Q: What does DFT-PBE give for magnesium zinc oxide (MgZn₂O₃) (space group Cm) ((010)-plane biaxial strain: +1%)?
A: The a is 12.06 angstrom, the unit-cell edge length b is 3.266 angstrom, the cell length c is 7.822 angstrom, the mass per unit volume is 4.516 g cm⁻³, the average nearest-neighbor distance is 2.000 angstrom and the distance from oxygen to the closest atom in its first coordination shell is 1.984 angstrom.

Experimentally, MnPt3 (Pm-3m) has a = 3.897 Å (diffraction).
Q: What does DFT-PBE give for L12 MnPt3 (space group Pm-3m)?
A: The a is 3.928 angstrom, the mass per unit volume is 17.54 g cm⁻³, the average nearest-neighbor distance is 2.777 angstrom, the distance from manganese to the closest atom in its first coordination shell is 2.777 angstrom and the longest center-to-vertex distance in the Mn coordination polyhedron is 2.777 angstrom.